1. NiRuSi4 (P4/mmm), 1 + 1 superlattice: PBEsol mean atomic volume 14 Å³/atom
2. TiCrNi2Sb2 (R3m): SevenNet-l3i5 (machine-learned potential) mean atomic volume 17 Å³/atom
3. 2H-WSe2 (P63/mmc): GFN1-xTB (tight binding) mean atomic volume 19 Å³/atom [experiment: volume = 20.15 Å³/atom (diffraction)]
4. PtAu (P4/nmm), superlattice with 2/2 periodicity: EAM (force field) mean atomic volume 16 Å³/atom
5. ZrTaCN (R3m): PET-OMat-S (machine-learned potential) mean atomic volume 12 Å³/atom
6. Hg2PbGeO6 (R32), 2 + 2 superlattice: MACE-MPA-0 (machine-learned potential) mean atomic volume 13 Å³/atom
7. In<sub>2</sub>Ga<sub>4</sub>AsPSb<sub>4</sub> (P3m1), superlattice with 1/1 periodicity: PBE+D3 mean atomic volume 29 Å³/atom
8. RhPt (P4/mmm), 1 + 1 superlattice: PW91 mean atomic volume 15 Å³/atom
9. H<sub>2</sub>Cd<sub>2</sub>O<sub>2</sub>BrCl (P3m1), superlattice with 3/3 periodicity: PBEsol mean atomic volume 15 Å³/atom
10. ordered PbSe<sub>0.5</sub>S<sub>0.5</sub> (P4/nmm), superlattice with 2/2 periodicity: PBE mean atomic volume 29 Å³/atom
11. defect chalcopyrite HgGa<sub>2</sub>S<sub>4</sub> (I-4): MACE-MPA-0 (machine-learned potential) mean atomic volume 24 Å³/atom [experiment: volume = 22.21 Å³/atom (diffraction)]
12. TiCo<sub>2</sub>Al (P4/mmm): EAM (force field) mean atomic volume 14 Å³/atom
13. Hf<sub>2</sub>ZrCB<sub>2</sub> (P3m1): PBEsol mean atomic volume 13 Å³/atom
14. Cd<sub>4</sub>S<sub>2</sub>TeSe (Pm), superlattice with 2/2 periodicity: PET-MAD-S 1.6 (machine-learned potential) mean atomic volume 28 Å³/atom
15. PdRuNi<sub>2</sub>Ge<sub>2</sub>Si<sub>2</sub> (Pm), superlattice with 1/1 periodicity: MACE-MPA-0 (machine-learned potential) mean atomic volume 14 Å³/atom
16. Pt (Fm-3m): PBE mean atomic volume 16 Å³/atom [experiment: volume = 15.08 Å³/atom (diffraction)]